Calculated properties

Experimentally, unstrained SiC (4H, P63mc) has a band gap of 3.26 eV (indirect). Within BEEF-vdW, silicon carbide (SiC) (P3m1, trigonal) ((11-20) in-plane biaxial strain of +3%) is found to have a calculated band gap of 1.7 eV. Within N12, InPS3Se (P1, triclinic) (uniaxially strained by +3% along [001], zero transverse strain) is found to have a calculated band gap of 2.3 eV. MgLa3Y2 (P4/mmm, tetragonal) (+1.5% axial strain in the [110] direction) was studied in DFT (PBEsol), where its calculated band gap equals 0.0 eV. Within HSE06 hybrid DFT, NbW2Mo2C5 (P3m1, trigonal) is found to have a calculated band gap of 0.0 eV. Within SG4, Ba4Ir2Pt2C3N (Fmmm, orthorhombic) is found to have a calculated band gap of 0.0 eV. double perovskite MgLa2GeO6 (pressurized to 10 GPa) was studied in PBE0, where its calculated band gap equals 6.8 eV. In experiments on Sr2CrNbO6 (Fm-3m), the band gap is 2.36 eV (diffuse reflectance). Sr2CrNbO6 (C2/m, monoclinic) was studied in TASK (remark: not the ground state), where its calculated band gap equals 2.1 eV. Within rVV10, Ga2Al3N3P2 (R3m, rhombohedral) (pressurized to 2.5 GPa) is found to have a calculated band gap of 0.0 eV. When unstrained Ba2OTe (P4/nmm) is measured, the optical gap is 3.0 eV (approximate value). Within DFT (PBEsol), Ba2OTe (P4/nmm, tetragonal) (under +3% shear between [001] and [100]) is found to have a calculated band gap of 1.7 eV. CuInGa4Te8 (P-42m) was studied in SG4, where its calculated band gap equals 0.3 eV. Within HSE06 hybrid DFT, CoNiFe (Imm2, orthorhombic) is found to have a calculated band gap of 0.0 eV. Measurements on SrHfO3 (cubic perovskite, Pm-3m) find a band gap of 6.1 eV. strontium hafnate (SrHfO3) (Cmcm, orthorhombic) was studied in DFT-LDA, where its calculated band gap equals 3.0 eV. Al3PAs2 (I-4m2) (-1% biaxial strain in the (001) plane) was studied in TPSS, where its calculated band gap equals 1.4 eV. Within DFT-LDA, Y3ScCu4 (P4/mmm, tetragonal) is found to have a calculated band gap of 0.0 eV. Sr2CaSnTe2Se2 (P2/m) (+1.2% shear strain between [001] and [010]) was studied in mBJ, where its calculated band gap equals 2.2 eV. Within HSE06 hybrid DFT, calcite-type magnesium carbonate (pressurized to 10 GPa) is found to have a calculated band gap of 7.2 eV. Ni3In2Se2 shandite (pressurized to 4 GPa) was studied in r²SCAN+SOC, where its calculated band gap equals 0.0 eV. Re3Si4 (I4/mmm, tetragonal) (pressurized to 16 GPa) was studied in rSCAN, where its calculated band gap equals 0.0 eV. Within HISS, BeCdSn2SbAs3 (Cm) (-1.2% biaxial strain in the (001) plane) is found to have a calculated band gap of 0.4 eV. Ti3Ta3Al2C4 (P3m1, trigonal) was studied in r2SCAN meta-GGA, where its calculated band gap equals 0.0 eV. Experiment gives ZnSe (F-43m) a band gap of 2.8 eV (bulk). zinc selenide (ZnSe) (R3m, rhombohedral) was studied in DSH+SOC, where its calculated band gap equals 2.8 eV. Within HISS+SOC, ordered InAs0.8Sb0.2 (I-4m2, tetragonal) (+0.8% axial strain in the [001] direction) is found to have a calculated band gap of 0.4 eV. Within DFT (PBEsol), LaMg2Zn2 (I4/mmm) (on the lattice of SrMg2Zn2) is found to have a calculated band gap of 0.0 eV. Within DFT (PBEsol), Cu2ZnI3Cl (Cm) is found to have a calculated band gap of 1.4 eV.